PET-MAD-S 1.6 (machine-learned potential) predicts that MoPb<sub>2</sub> [P6<sub>2</sub>22] has a lowest optical phonon at the zone centre (negative if imaginary) of 30.80 cm⁻¹. PBE+D3(BJ) gives ordered AlTe<sub>0.25</sub>Se<sub>0.5</sub>S<sub>0.25</sub> [P3m1] a volume of 25.1 Å³ per atom. rev-vdW-DF2 gives GePtSb<sub>2</sub>Te<sub>5</sub> [P3m1] (+1.5% equibiaxial strain in (0001)) a volume of 28.4 Å³ per atom. DFT-PBEsol predicts that fcc Ni has an elastic constant C44 of 152.8 GPa, a largest spin moment on one atom of 0.679 μB, a transverse speed of sound in a polycrystal of 3.441 km/s and an elastic Debye temperature of 523.8 K. When it is measured, the C44 is 124.7 GPa (single crystal, 293 K, adiabatic), the ordered moment is 0.62 μB (for Ni, neutron scattering), the transverse speed of sound is 2960 m/s (from measured elastic properties) and the Debye temperature is 456 K (calorimetric, low-temperature limit).